Calculated properties

When InN is calculated with PBEsol (remark: doubtful), the shear modulus (Hill average) is 52.81 GPa, the Young's modulus (Hill average) is 140.2 GPa, the elastic constant C11 is 212.4 GPa, the elastic constant C12 is 107.8 GPa, the elastic constant C13 is 88.18 GPa and the elastic constant C33 is 222.1 GPa. In the lab, it shows a C12 of 104 GPa (wurtzite, 300 K). In the lab, InN (P63mc) shows a C11 of 225 GPa (film, grazing-incidence inelastic x-ray scattering), a C13 of 108 GPa (film, grazing-incidence inelastic x-ray scattering) and a C33 of 265 GPa (film, grazing-incidence inelastic x-ray scattering).